First-principles data

* InYO<sub>3</sub> [#161], cerium substitutional on indium (CeIn), 12.5% Ce doping: PBE (remark: doubtful) theoretical max. energy gap near E<sub>F</sub> 1.529 eV; vs experiment: undoped InYO3 (P63cm): band gap 3.8 eV (powder, diffuse reflectance edge)
* AlGa<sub>2</sub>ScO<sub>6</sub> [#8]: PBEsol theoretical max. energy gap near E<sub>F</sub> 3.349 eV, theoretical occupied-unoccupied gap 3.349 eV
* β-Ge<sub>3</sub>N<sub>4</sub> [#176], neutral germanium vacancy (VGe), supercell of 28 atoms: r2SCAN theoretical max. energy gap near E<sub>F</sub> 1.226 eV, theoretical occupied-unoccupied gap 0.000 eV
* MoW<sub>3</sub>Se<sub>7</sub>Te [#8], neutral selenium vacancy (VSe) (site 5 of 7), supercell of 24 atoms: r2SCAN0 theoretical max. energy gap near E<sub>F</sub> 1.721 eV, theoretical occupied-unoccupied gap 1.721 eV
* SiO<sub>2</sub> [#182], neutral silicon vacancy (VSi), supercell of 36 atoms: HSEsol theoretical max. energy gap near E<sub>F</sub> 4.244 eV, theoretical occupied-unoccupied gap 0.337 eV, net spin magnetisation per cell 4 μB, largest atomic spin magnetic moment 0.874 μB; vs experiment: undoped SiO2 (amorphous, fused silica): band gap 8.9 eV
* Mg3ZnO4 [Pm-3m]: LDA theoretical max. energy gap near E<sub>F</sub> 2.426 eV, theoretical occupied-unoccupied gap 2.426 eV
* SnHfSi<sub>2</sub>O<sub>8</sub> [#119]: HSE06@PBE theoretical max. energy gap near E<sub>F</sub> 4.744 eV, theoretical occupied-unoccupied gap 4.744 eV
* ordered Cd<sub>0.5</sub>Zn<sub>0.5</sub>S [#156], neutral zinc vacancy (VZn) (site 2 of 2), supercell of 32 atoms: HSE06 theoretical max. energy gap near E<sub>F</sub> 2.249 eV, theoretical occupied-unoccupied gap 0.000 eV, net spin magnetisation per cell 1.999 μB, largest atomic spin magnetic moment 0.288 μB
* LiNa<sub>2</sub>F<sub>3</sub> [#164], neutral lithium vacancy (VLi), supercell of 24 atoms: LDA theoretical max. energy gap near E<sub>F</sub> 6.336 eV, theoretical occupied-unoccupied gap 0.000 eV
* ordered Ga<sub>0.5</sub>Al<sub>0.5</sub>As [#1]: HSE06 theoretical max. energy gap near E<sub>F</sub> 1.842 eV, theoretical occupied-unoccupied gap 1.842 eV
* InGaPAs [Pmm2], neutral P-on-As antisite, 32-atom cell: r2SCAN theoretical max. energy gap near E<sub>F</sub> 0.758 eV, theoretical occupied-unoccupied gap 0.758 eV
* hexagonal Gd<sub>2</sub>O<sub>3</sub>: HSEsol theoretical max. energy gap near E<sub>F</sub> 5.173 eV, theoretical occupied-unoccupied gap 5.173 eV, largest atomic spin magnetic moment 6.842 μB; vs experiment: Gd2O3 (Ia-3): band gap 5.3 eV (approximate)
* SnK<sub>4</sub>Te<sub>4</sub> [#215], arsenic substitutional on tellurium (AsTe), 25% As doping: LDA theoretical max. energy gap near E<sub>F</sub> 0.398 eV, theoretical occupied-unoccupied gap 0.000 eV
* MoWS<sub>3</sub>Se [#156], neutral sulfur vacancy (VS) (site 1 of 3), supercell of 24 atoms: PBE+D3(BJ) theoretical max. energy gap near E<sub>F</sub> 0.576 eV, theoretical occupied-unoccupied gap 0.576 eV
* ZrLi<sub>2</sub>TeO<sub>6</sub> [#146], neutral oxygen vacancy (VO) (3-fold site), supercell of 40 atoms: PBE0@PBE theoretical max. energy gap near E<sub>F</sub> 3.724 eV, theoretical occupied-unoccupied gap 3.724 eV; vs experiment: undoped ZrLi2TeO6 (R3): band gap 4.08 eV
* AlBN<sub>2</sub> [#6]: PBEsol theoretical max. energy gap near E<sub>F</sub> 1.371 eV, theoretical occupied-unoccupied gap 1.371 eV
* SnSi3C4 [P3m1], under -1.5% of biaxial strain in the (0001) plane (on the ordered crystal's own axes): PBEsol theoretical max. energy gap near E<sub>F</sub> 0.775 eV, theoretical occupied-unoccupied gap 0.775 eV
* AlGa<sub>2</sub>As<sub>3</sub> [#156]: revPBE theoretical max. energy gap near E<sub>F</sub> 0.612 eV, theoretical occupied-unoccupied gap 0.612 eV
* B1 RbF, neutral fluorine vacancy (VF), supercell of 32 atoms: PBEsol theoretical max. energy gap near E<sub>F</sub> 4.489 eV, theoretical occupied-unoccupied gap 0.109 eV; vs experiment: undoped RbF (Fm-3m): band gap 10.4 eV
* ordered Sn<sub>0.125</sub>Si<sub>0.375</sub>Ge<sub>0.5</sub> [#215]: HSE06@PBE theoretical max. energy gap near E<sub>F</sub> 0.785 eV, theoretical occupied-unoccupied gap 0.785 eV
* ordered Ge<sub>0.25</sub>Si<sub>0.75</sub>O<sub>2</sub> [#12], gallium substitutional on silicon (GaSi) (site 2 of 2), substitution level 1/9: LDA theoretical max. energy gap near E<sub>F</sub> 4.043 eV, theoretical occupied-unoccupied gap 0.000 eV
* ordered Ga<sub>0.5</sub>Al<sub>1.5</sub>O<sub>3</sub> [#146], neutral oxygen vacancy (VO) (site 1 of 2), supercell of 40 atoms: PBEsol theoretical max. energy gap near E<sub>F</sub> 2.958 eV, theoretical occupied-unoccupied gap 2.958 eV; vs experiment: Ga0.5Al1.5O3 (alloy, R-3c): band gap 7.88 eV (film, XPS energy-loss onset)
* LuYTa2O8 [C2], N substituting for O (site 1 of 4), 12.5% N: r2SCAN theoretical max. energy gap near E<sub>F</sub> 2.656 eV, theoretical occupied-unoccupied gap 1.123 eV
* ZrHfGe<sub>2</sub>O<sub>8</sub> [#5], neutral germanium vacancy (VGe) (site 2 of 2), supercell of 24 atoms: PBEsol (remark: doubtful: it relaxed to a cell whose proportions differ from the given one's by over 8%) theoretical max. energy gap near E<sub>F</sub> 3.305 eV, theoretical occupied-unoccupied gap 0.305 eV
* rhombohedral Ca<sub>3</sub>SiO<sub>5</sub>, sodium substitutional on calcium (NaCa) (site 3 of 3), substitution level 1/9: HSE06@PBE theoretical max. energy gap near E<sub>F</sub> 3.079 eV, theoretical occupied-unoccupied gap 2.097 eV, net spin magnetisation per cell 1 μB, largest atomic spin magnetic moment 0.299 μB
* InGa2Al2As5 [R3m]: HSEsol theoretical max. energy gap near E<sub>F</sub> 1.139 eV, theoretical occupied-unoccupied gap 1.139 eV
* Ti<sub>2</sub>SrBaO<sub>6</sub> [#160], nitrogen substitutional on oxygen (NO) (5-fold site), 16.7% N doping: PW91 theoretical max. energy gap near E<sub>F</sub> 0.622 eV, theoretical occupied-unoccupied gap 0.000 eV; vs experiment: Ba0.5Sr0.5TiO3 (alloy, Pm-3m): optical gap 3.96 eV (film)
* ordered Si<sub>0.5</sub>Ge<sub>0.5</sub> [#166], neutral silicon on the germanium site (SiGe), supercell of 64 atoms: HSE06@PBE theoretical max. energy gap near E<sub>F</sub> 1.047 eV, theoretical occupied-unoccupied gap 1.047 eV; vs experiment: Si0.5Ge0.5 (alloy, amorphous): optical gap 1.43 eV (film, hydrogenated a-Si,Ge:H, about 50 at.% Ge, magnetron sputtered, Tauc plot)
* zinc-blende CdS [#216], neutral sulfur vacancy (VS), supercell of 32 atoms: HSE06@PBE theoretical max. energy gap near E<sub>F</sub> 2.456 eV, theoretical occupied-unoccupied gap 2.456 eV; vs experiment: undoped CdS (sphalerite, F-43m): band gap 2.42 eV (298 K)
* TiGeO<sub>4</sub> [#15]: r2SCAN theoretical max. energy gap near E<sub>F</sub> 3.059 eV, theoretical occupied-unoccupied gap 3.059 eV
* cubic antiperovskite Na<sub>3</sub>OCl: PBE0 theoretical max. energy gap near E<sub>F</sub> 4.372 eV, theoretical occupied-unoccupied gap 4.372 eV
* ordered Ge<sub>0.25</sub>Si<sub>0.75</sub> [#187]: GFN1-xTB (tight binding) theoretical max. energy gap near E<sub>F</sub> 0.370 eV, theoretical occupied-unoccupied gap 0.370 eV